DFT results

With DFT (r2SCAN), we obtain for a two-dimensional (2D) nanosheet of carbon (-1.2% biaxial strain in its plane) (remark: doubtful) a vacuum work function of 4.17 eV.

With DFT (PBE), we obtain for ordered Ga0.5Al0.5As0.25Sb0.75 (space group Pm) an E_form of -0.20 eV per atom.

With HSE06@PBE, we obtain for Li2CdSiS4 (space group I-4) (-2% uniaxial strain along [001]) a computed band-gap energy of 4.17 eV. In the lab, unstrained Li2CdSiS4 (Pmn21) shows a band gap of 3.76 eV.

With DFT (PBEsol), we obtain for GaAl2As3 (space group I-4m2) (-1% uniaxial strain along [001]) a unit-cell edge length a of 4.029 Å, a cell parameter along the c axis of 16.84 Å, a crystallographic density Dx of 4.234 g/cm³, a ⟨dNN⟩ of 2.454 Å, a smallest first-neighbour distance of aluminum of 2.454 Å and a maximum first-shell bond length around aluminum of 2.456 Å.

Calculations on Li2Mn3GaO8 (space group R-3m) (+2.25% shear strain between [11-20] and [0001]) with DFT (r2SCAN) yield an electronic density of states near the Fermi level (within about 0.4 eV) of 0.215 states/eV per atom, an electron spin polarization in an energy window around EF of -64.33 %, a maximum local spin moment of 2.566 μB, an energy difference ΔE with respect to the unstrained lattice of 1.073 meV/atom and a τ of 1.551 GPa.

With DFT (PBEsol), we obtain for Ba2Hf2P3Cl3 (space group P-6m2) (-1.5% biaxial strain in the (0001) plane) a strain perpendicular to the (0001) plane of 0.536 %.

With DFT (PBE), we obtain for cubic strontium titanium trioxide (space group Pm-3m) an effective mass of electrons of 0.57 m_0. Measurements on SrTiO3 (Pm-3m) find an electron mass of 1.8 mₑ (roughly, a density-of-states mass, at light doping, below 9 K, from the electronic specific heat, on Nb-doped single crystals).

Calculations on SnSiGe (space group Cm) (+1.6% biaxial strain in the (100) plane, other dimensions held) with SevenNet-l3i5 (machine-learned potential) yield a lowest zone-center optical phonon frequency (negative if imaginary) of 64.95 1/cm.

With DFT (PBE), we obtain for SnGeTe2 (space group C2/m) (+1.5% biaxial strain in the (100) plane, other dimensions held) a computed band-gap energy of 0.21 eV.

Calculations on MnNbPSb (space group P3m1) (at 2 GPa) with DFT (PBEsol) yield a cell volume per atom of 16.1 Å3/atom.

Calculations on Ge2SbInTe5 (space group P3m1) (-1.2% biaxial strain in the (0001) plane) with r2SCAN+rVV10 yield a strain perpendicular to the (0001) plane of 1.627 %.

With GFN1-xTB (tight binding), we obtain for 4H-Ge (space group P63/mmc) a cell volume per atom of 24.4 Å3/atom. As measured, Ge (Fd-3m) has a volume of 22.63 Å³/atom (298 K, diffraction).